crystal, symmetry, case, functional, remark, result, observed
Cu2CrSbTe4, "R-3m, No. 166", 2/2 superlattice, r2SCAN, -, highest spin moment of any atom 3.400 μ_B, -
Ce2CuAgO2S2, "P-4m2, No. 115", 1/1 superlattice, HSE06, -, highest spin moment of any atom 0.954 μ_B, -
CeAuGe, P63mc, -, MVS, "doubtful: the cells may be in different spin or electronic states, so their differences needn't come from the stated change", highest spin moment of any atom 1.065 μ_B, "ordered moment = 1.05 μB (for Ce, 1.5 K, neutron powder diffraction)"
TaVMo2Mn2Ge2, "P-4m2, No. 115", 2/2 superlattice, PBEsol, doubtful, highest spin moment of any atom 1.713 μ_B, -
NdYGa4Sb2, "P4/mmm, No. 123", 1/1 superlattice, PBEsol, -, highest spin moment of any atom 3.045 μ_B, -
Li2MnCl4, "Cmmm, No. 65", -, HISS, -, highest spin moment of any atom 4.611 μ_B, -
CrWMn2O8, Amm2, 1 + 1 superlattice, PBEsol+U, -, highest spin moment of any atom 4.521 μ_B, -
AmOCl, P4/nmm, -, PBEsol, -, highest spin moment of any atom 6.012 μ_B, -
CaMnO2, "Pmmm, No. 47", 3/3 superlattice, PBEsol, -, highest spin moment of any atom 4.431 μ_B, -
Zr2Ti2Mn3Rh, "P4mm, No. 99", 2/2 superlattice, WC, doubtful: the result may owe much to the strain of another method's geometry, highest spin moment of any atom 2.782 μ_B, -
NaCuMnTeSe, "P3m1, No. 156", 1/1 superlattice, PBEsol0, -, highest spin moment of any atom 4.470 μ_B, -
Nd2InTl, "P4/mmm, No. 123", -, PBEsol, -, highest spin moment of any atom 3.273 μ_B; density of states within about 0.4 eV of the Fermi energy 3.229 states/eV per atom; degree of spin polarisation around EF 78.38 %, -